According to DFT-PBEsol, ordered In0.5Ga0.5AlO3 in R3 (uniaxial [11-20] strain of +3%) has a volume of 9.8 Å³ per atom.
At the DFT-PBE level, NbY3O7 in Cmmm shows a volume of 13.6 Å³ per atom.
At the DFT-PBEsol level, ordered Sn2.5Ge0.5C2 in R3m shows a volume of 18.1 Å³ per atom.
At the DFT-PBEsol level, ordered InP0.4Sb0.6 in R3m ((11-20)-plane biaxial strain: -1.5%) shows a volume of 30.2 Å³ per atom.
According to MS2, InGaP2 in P-4m2 has a volume of 22.7 Å³ per atom.
At the DFT-PBE level, ordered PtGe0.5Si0.5 in Pmc21 shows a volume of 16.2 Å³ per atom.
At the DFT-PBE level, zinc-blende GaP in F-43m shows a volume of 20.9 Å³ per atom. Experiment gives it a volume of 20.24 Å³/atom (diffraction).
According to DFT-r2SCAN, SnPdCu2 in P21/m ((001)-plane biaxial strain: -1%) has a volume of 14.7 Å³ per atom.